Simulation summary

formula  space group  system  functional  result  lab value
Zr2TiHfO8  Imm2  -  HSE06  calculated smallest direct gap 4.385 eV  -
NaCuGaBO₄  I4̄  lattice fixed to that of CuAgGaBO₄  HSE06  calculated smallest direct gap 2.647 eV  -
magnesium boron nitride  P6₃/mmc  biaxially strained by +1.6% in the (101̄0) plane  HSEsol  calculated smallest direct gap 2.449 eV  -
rhombohedral perovskite lanthanum gallate  -  uniaxial strain ε = +3.6% along [11̄00]  B1WC  calculated smallest direct gap 5.049 eV  unstrained LaGaO3 (Pnma): band gap 4.4 eV
AcScTeO₆  P312  uniaxial strain ε = +1% along [0001]  r2SCANh  calculated smallest direct gap 4.648 eV; energy difference ΔE with respect to the unstrained lattice 0.537 meV per atom; longitudinal stress in uniaxial tension (+) or compression (−) 1.181 GPa  -
CsK₂Rb₂F₅  C2/m  -  HSE06  calculated smallest direct gap 7.787 eV  -
Mg₅S₃SeTe  Imm2  -  WC  calculated smallest direct gap 1.807 eV  -
Mg3Zn3Se4Te2  P3m1  -  AM05  calculated smallest direct gap 1.009 eV  -
Cs₄Au₄Se₂TeS  Imm2  -  HSE06  calculated smallest direct gap 2.795 eV  -
HfZrNiS₄  Cm  (001)-plane biaxial strain: +2%, cell clamped out of plane  r2SCAN  calculated smallest direct gap 0.302 eV  -
MgBeSn2P2As2  P1  +1% biaxial strain in the (001) plane  DD-r2SCANH  calculated smallest direct gap 1.607 eV  -
SrMgO₂  P3₁21  -  r2SCAN  calculated smallest direct gap 4.012 eV  -
Cd₂SnGeP₄  I4̄  -  HSE06  calculated smallest direct gap 1.412 eV; hole effective mass (harmonic mean over directions) 0.210 m_0  -
MgZn₄O₅  I4/mmm  -  GW (G0W0 from r2SCAN)  calculated smallest direct gap 4.161 eV  Zn0.8Mg0.2O (alloy, Fm-3m): smallest direct gap 4.73 eV (film, abstract says band gap)
Sc₂InAlN₄  P4mm  -  HSE06  calculated smallest direct gap 1.480 eV  -
Mg₂Zn₂S₃Te  Amm2  uniaxial strain ε = -3.6% along [010]  HSE06  calculated smallest direct gap 2.039 eV; energy difference ΔE with respect to the unstrained lattice 6.846 meV per atom; longitudinal stress in uniaxial tension (+) or compression (−) -2.610 GPa  -